DFT results

Pb4SnS5 (R-3m) by MACE-MPA-0 (machine-learned potential) → V/N 26.8 Å³/atom
BaAl2O4 (P6322), -1.2% biaxial strain in the (0001) plane by DFT (r2SCAN) → V/N 14.6 Å³/atom; vs expt.: unstrained BaAl2O4 (P6322): volume = 14.82 Å³/atom (diffraction)
ordered In₂.₅Ga₀.₅Te₄ (I-4, tetragonal) by DFT (r2SCAN) → V/N 33.3 Å³/atom
Co₄GePtSi₄V₂ (I4mm, tetragonal), 2.5 GPa by DFT (PBEsol) → V/N 11.4 Å³/atom
MoNi4 (I4/m) by DFT (r2SCAN) → V/N 11.3 Å³/atom; vs expt.: volume = 11.66 Å³/atom (diffraction)
GeMoO₄ (P-42₁m, tetragonal) by DFT (PBEsol) (remark: doubtful) → V/N 10.4 Å³/atom
bismuth monotelluride (Fm-3m, cubic), -1.5% (001) biaxial strain by WC → V/N 31.9 Å³/atom; vs expt.: unstrained BiTe (Fm-3m): volume = 33.85 Å³/atom (diffraction)
Pt₇Sc (Fm-3m, cubic) by PET-OMAD-S (machine-learned potential) → V/N 15.2 Å³/atom
HfInPd₂ (P4/mmm, tetragonal), +1.5% [100] uniaxial strain by DFT (LDA) → V/N 17.3 Å³/atom
CFe₇InN (P4/nmm, tetragonal) by DFT (PBEsol) → V/N 10.5 Å³/atom
Mg4ZnSSe4 (P1), -1% uniaxial strain along [001] by hybrid DFT (HSE06) → V/N 24.8 Å³/atom
CrO₂Sn (P6₃/mmc, hexagonal), parallel (FM) spin order by DFT (LDA) → V/N 12.8 Å³/atom
AgHfTi (P4/nmm, tetragonal) by DFT (PBEsol) → V/N 18.1 Å³/atom
ordered Ta₀.₆₂₅Nb₀.₃₇₅ (P4/mmm, tetragonal) by DFT (r2SCAN) → V/N 18.1 Å³/atom
Mn₄PbSc₄Si₃ (I4mm, tetragonal), NM calculation by hybrid DFT (HSE06) → V/N 16.5 Å³/atom
AsIn₆N₄P (P3m1, trigonal) by DFT (PBEsol) → V/N 18.7 Å³/atom